First-principles data

r2SCAN+rVV10 run on Cs2MgFeC6N6 (Fm-3m, No. 225) finished: V/N = 17.2 Å^3/atom
DFT (r2SCAN) run on Bi4O4Se3 (Amm2) finished: V/N = 19.8 Å^3/atom
DFT (r2SCAN) run on Ga2MgTe4 (I-4, No. 82) finished: V/N = 32.7 Å^3/atom
r2SCAN+rVV10 run on Sr3GeS4 (R3m) finished: V/N = 26.4 Å^3/atom
DFT (r2SCAN) run on ZnCuAgSiTe4 (I-4, No. 82) finished: V/N = 28.2 Å^3/atom
DFT (PBEsol) run on Ni2VAl (Fm-3m) finished: V/N = 11.8 Å^3/atom
DFT (r2SCAN) run on Sr6ScAlB6O18 (R-3, No. 148) finished: V/N = 11.8 Å^3/atom
DFT (r2SCAN) run on rock-salt GaTe (Fm-3m) finished: V/N = 25.1 Å^3/atom; vs lab value: GaTe (C2/m): volume = 29.94 Å³/atom (diffraction)
DFT (r2SCAN) run on Zr16BiLu15O56 (C2, No. 5) finished: V/N = 15.8 Å^3/atom
r2SCAN+rVV10 run on IrAuTe4 (P2/m, No. 10) finished: V/N = 26.6 Å^3/atom
r2SCAN+rVV10 run on Bi4TeS5 (C2/m, No. 12) finished: V/N = 29.6 Å^3/atom
HSE06+D3 run on Pt4Te3Cl4 (P-1, No. 2) finished: V/N = 23.8 Å^3/atom